formula; space group; system; expt.; theory; remark; result
SnGeSi2O8; #12; -; -; r2SCAN; -; "lattice parameter a 8.732 angstrom; length of lattice vector b 5.733 angstrom; unit cell dimension c 4.395 angstrom; calculated density 5.669 g/cc; ⟨dNN⟩ 1.818 angstrom; β (conventional cell) 91.41 degrees"
ordered HgS0.8Se0.2; #139; -; -; HISS; -; density of states within about 0.2 eV of the Fermi energy 0.212 states/eV per atom
NiPtAl2; #119; -; -; rVV10; -; "density of states within about 0.2 eV of the Fermi energy 0.250 states/eV per atom; mean Fermi speed 7.490 10⁵ m/s"
SiP; #160; -; SiP (Cmc21): band gap = 1.71 eV; rev-vdW-DF2; -; calculated smallest direct gap 1.989 eV
Zn2TiSnO6; #146; on the lattice of Zn2TiGeO6; -; HSE06+BSE; -; "binding energy of the lowest Q = 0 exciton 0.841 eV; lowest bright exciton energy 4.302 eV; BSE refractive index at 589 nm 2.165"
MgPt2Zn2Ga2; R-3m; -; -; r2SCAN; -; cell volume per atom 15.9 Å³ per atom
W2Mo2GeSi7; #99; -; -; PET-MAD-S 1.6 (machine-learned potential); -; "C44 183.6 GPa; Poisson's ratio (Hill) 0.150; polycrystalline P-wave velocity 7.085 km/s; transverse acoustic velocity vT in polycrystalline form 4.545 km/s; Debye temperature (elastic) 623.9 K"
MgAg2SiSe4; #82; -; -; HSE06; -; calculated band-gap energy 2.15 eV
KGaO2; #194; -; -; LDA; -; average electron effective mass 0.33 m0
In2Ga2AlP5; #44; -; -; PET-OMAD-S (machine-learned potential); -; cell volume per atom 22.2 Å³ per atom
Ag3AuTeSe; R3; -; -; PBEsol; -; cell volume per atom 22.8 Å³ per atom
RbGaH; #166; -; -; LDA; doubtful: it includes the strain energy of another functional's geometry; E_f -0.23 eV/atom
Ta2NbWRu2; #65; +1.5% uniaxial strain along [001]; -; HSE06; -; calculated band-gap energy 0.00 eV
Cd3S2Se; Immm; -; -; CHGNet 0.3.0 (machine-learned potential); -; cell volume per atom 21.9 Å³ per atom
Nb3Au; #223; +1% biaxial strain in the (110) plane; unstrained Nb3Au (Pm-3n): band gap = 0 eV (a metal, no gap); HISS; -; calculated band-gap energy 0.00 eV
Ga5AlN4As2; #156; -; -; LDA; -; density of states within about 0.4 eV of the Fermi energy 0.122 states/eV per atom
ZnH4O2Br2; #12; -; ZnH4O2Br2 (Immm): volume = 15.95 Å³/atom (diffraction); SevenNet-0 (machine-learned potential); doubtful: it relaxed to a cell whose proportions differ from the given one's by over 8%; cell volume per atom 15.3 Å³ per atom
MgZn4S3Se2; R3m; -; -; PBEsol; without LO-TO splitting; top zone-centre optical mode 381 1/cm
Mg2Pb3; #166; +1.2% shear strain between [0001] and [11-20]; -; EAM (force field); doubtful: it relaxed to a cell whose proportions differ from the given one's by over 8%; "strain energy per atom 0.143 meV atom⁻¹; shear stress σs 0.141 GPa"
ordered GaAs0.8Sb0.2; #160; at 6 GPa; -; BEEF-vdW; without LO-TO splitting; top zone-centre optical mode 281 1/cm
Cs6AgAuO2; P-6m2; -; -; HSE06; -; lowest zone-centre optic mode frequency (negative when imaginary) 14.88 1/cm
Mg3ZnO4; Pmmm; -; -; BLYP; -; cell volume per atom 10.1 Å³ per atom
ScPtCd; #107; on the lattice of ScPtAu; -; r2SCAN; -; "density of states within about 0.2 eV of the Fermi energy 0.290 states/eV per atom; mean Fermi speed 5.907 10⁵ m/s; unscreened plasma energy averaged over polarisation directions 4.045 eV; free-carrier plasma energy in the ab plane 4.611 eV; Drude ħω_p (c-axis component) 2.561 eV; orientationally averaged ρλ figure of merit 19.37 10⁻¹⁶ Ω m²"
LiScSSe; #156; -; -; LDA; -; calculated smallest direct gap 2.038 eV